Calculated properties

rock-salt TiC (pressurized to 4 GPa) was studied in LDA, where its volume equals 10 Å³/atom. In experiments on TiC (Fm-3m) at ambient pressure, the volume is 10.13 Å³/atom (diffraction). ordered In0.6Ga0.4P (I-4m2) was studied in LAK, where its volume equals 24 Å³/atom. Within PET-OMat-S (machine-learned potential), HfWN2 (P-6m2) is found to have a volume of 11 Å³/atom. ordered CdSe0.5Te0.5 (P3m1) was studied in PBEsol, where its volume equals 31 Å³/atom. Within PBE, Ca2In2O5 (Ima2) is found to have a volume of 15 Å³/atom. rock-salt CaTe was studied in PBEsol, where its volume equals 31 Å³/atom. Measurements on it find a volume of 31.93 Å³/atom (diffraction). Bi2RuFeO6 (C2/m) (pressurized to 4.5 GPa) was studied in r²SCAN, where its volume equals 12 Å³/atom. Within PET-OMAD-S+D3(BJ) (machine-learned potential), AlOCl (Pmmn) is found to have a volume of 14 Å³/atom. In experiments on it, the volume is 16.71 Å³/atom (diffraction). Within SevenNet-l3i5 (machine-learned potential), HfCoNi2Si4 (Pm) (+1.6% strain applied along the [100] axis) is found to have a volume of 14 Å³/atom. Within PBE+D4, ordered Hg0.5Zn0.5Te (P-4m2) is found to have a volume of 32 Å³/atom. Within PET-OMat-S (machine-learned potential), CaSrHf2O6 (P4/mmm) is found to have a volume of 14 Å³/atom. SiGe (Pm) was studied in PBE, where its volume equals 22 Å³/atom. Within r²SCAN, TaNbAsP (Imm2) (biaxially strained by +0.75% in the (001) plane) is found to have a volume of 17 Å³/atom. rock-salt InN (Fm-3m) (at 3 GPa) was studied in TPSS, where its volume equals 13 Å³/atom. Experiment gives InN (P63mc) at ambient pressure a volume of 15.39 Å³/atom (diffraction). Within MACE-MPA-0 (machine-learned potential), Pt3Cd3In2 (Pmm2) is found to have a volume of 19 Å³/atom. Hf5C3Ta2 (C2/m) (at 3 GPa) was studied in PET-OMAD-S (machine-learned potential) (remark: doubtful), where its volume equals 15 Å³/atom. Within PBE+U, RbScCoF6 (Imma) is found to have a volume of 17 Å³/atom. In2Al3P2As3 (Cm) (+0.8% strain applied along the [001] axis) was studied in PET-OMAD-S (machine-learned potential), where its volume equals 24 Å³/atom. TiSi (Cmmm) (-4.5% biaxial strain in the (001) plane) was studied in PET-OMAD-S (machine-learned potential), where its volume equals 13 Å³/atom. ordered ZnS0.5Se0.5 (R3m) (-0.8% strain applied along the [0001] axis) was studied in SevenNet-0 (machine-learned potential), where its volume equals 22 Å³/atom. Within LDA, Cs2CdSe2O6 (R-3m) is found to have a volume of 18 Å³/atom. When it is measured, the volume is 18.52 Å³/atom (298 K, diffraction). Within PET-OMat-S (machine-learned potential), W2Al (P42/mnm) (+0.5% biaxial strain in the (110) plane) is found to have a volume of 16 Å³/atom. Within r2SCAN+rVV10, zircon ThGeO4 (-3% strain applied along the [100] axis) is found to have a volume of 14 Å³/atom. In experiments on unstrained ThGeO4 (I41/amd), the volume is 14.24 Å³/atom (diffraction). Pt3Rh (Cmmm) was studied in PBEsol, where its volume equals 15 Å³/atom.